First-principles data

CoPtPd2 (I-4m2) by PBEsol => DOS near EF (about ±0.2 eV) 1.159 states/eV per atom, average Fermi velocity 3.040 10⁵ m/s, spin polarization P close to the Fermi level -43.29 %, Voigt–Reuss–Hill shear modulus 91.44 GPa, Young's modulus E in the Hill approximation 241.8 GPa, C11 299.9 GPa
fcc Rn by r²SCAN+D3(BJ) => median optical transition energy E_med 9.749 eV
Mn-Pt-Ni compound Mn2Pt3Ni5 (No. 123) by MACE-MPA-0 (machine-learned potential) (remark: without LO-TO splitting) => highest Γ-point phonon frequency 237 cm⁻¹
tantalum vanadium tungsten nitride (Ta2VWN4) (No. 156), -3.6% (0001) biaxial strain by WC => DOS near EF (about ±0.2 eV) 0.233 states/eV per atom
zinc vanadium aluminum oxide (ZnVAlO4) (No. 74), ferromagnetic (110) planes stacked antiferromagnetically by r2SCAN => crystal density 4.911 g/cm^3, average nearest-neighbor distance 1.934 Å
Rh-Co compound RhCo5 (No. 189) by HSE06 (remark: doubtful: it relaxed to a cell whose proportions differ from the given one's by over 8%) => net magnetic moment μ 1.75 Bohr magnetons per atom
C14H12Ag2F6N4S4 (No. 2) by optPBE-vdW (remark: doubtful) => directionally averaged hole effective mass (harmonic mean) 7.183 mₑ
barium iron lead oxide (Ba2FePbO6) (No. 225), under 9 GPa by PBEsol+U (remark: not the ground state) => DOS near EF (about ±0.2 eV) 0.124 states/eV per atom, spin polarization P close to the Fermi level 98.42 %, largest local spin magnetic moment μ_spin 3.648 μ_B
HfFe4Zr (F-43m), -1% uniaxial strain along [001] by LDA => net magnetic moment μ 0.63 Bohr magnetons per atom
Co-Ag compound Co4Ag (No. 166) by PBEsol => crystal density 9.672 g/cm^3, average nearest-neighbor distance 2.432 Å, a-axis length 2.556 Å, c lattice constant 31.27 Å, avg. NN distance at the Ag site (12 neighbors) 2.652 Å
C15 HfCo2 (Fd-3m) by PET-OMat-S (machine-learned potential) => mean atomic volume 13.5 Å³ per atom [observed: volume = 13.68 Å³/atom (diffraction)]
Co-Ni-Pd compound CoNi2Pd (No. 123), -1% (001) biaxial strain by PBEsol => mean atomic volume 11.4 Å³ per atom
H2GaCl5 (No. 1) by SevenNet-l3i5+D3(BJ) (machine-learned potential) => Voigt–Reuss–Hill shear modulus 3.78 GPa, Young's modulus E in the Hill approximation 9.35 GPa, Poisson's ratio νH in the Hill approximation 0.235
rock-salt beryllia by Hartree-Fock => mean atomic volume 5.9 Å³ per atom [observed: BeO (P63mc): volume = 6.90 Å³/atom (diffraction)]
BaSr2Ti3O9 (P-3m1), +2.4% uniaxial strain along [11-20] by mBJ (remark: doubtful: the result may have an error that comes from the set-up or the analysis) => directionally averaged hole effective mass (harmonic mean) 1.422 mₑ
Ti-Ru-Co-Cu compound Ti3RuCoCu (No. 139), I4/mmm site ordering, fraction of unlike pairs = 100% by MACE-MPA-0 (machine-learned potential) => Voigt–Reuss–Hill shear modulus 44.96 GPa, Young's modulus E in the Hill approximation 122.7 GPa, maximum zone-centre vibrational frequency of the computational cell 277.3 cm⁻¹, relative energy E_rel (reference: P4mm ordering) 5.036 meV/atom, Poisson's ratio νH in the Hill approximation 0.365, longitudinal wave speed cL in a polycrystal 5.442 km/s
Co-Cu compound CoCu15 (No. 187) by HSE06 => mean atomic volume 12.1 Å³ per atom
tin silicide (SnSi5) (No. 13) by r2SCAN => avg. NN distance at the Sn site (4 neighbors) 2.558 Å
Cr-Ru-Ni compound CrRu2Ni9 (No. 123) by OFR2 => calculated E_gap 0.00 eV
MgFeSn2O6 (R3) by r2SCAN => net magnetic moment μ 0.41 Bohr magnetons per atom
Ba2AlNbO6 (barium aluminum niobate) (No. 225), -1% (111) biaxial strain by HSE06 (remark: doubtful: the result may have an error that comes from the set-up or the analysis) => directionally averaged hole effective mass (harmonic mean) 1.211 mₑ
C5H8NO3PSe (No. 14) by DD-RSH-CAM => calculated E_gap 5.17 eV
calcium indium gallium nitride (Ca2InGaN2) (No. 99) by LDA => DOS near EF (about ±0.2 eV) 0.139 states/eV per atom
barium hafnium oxide (Ba4Hf3O10) (No. 139), -1% axial strain in the [001] direction by r2SCAN => calculated E_gap 4.15 eV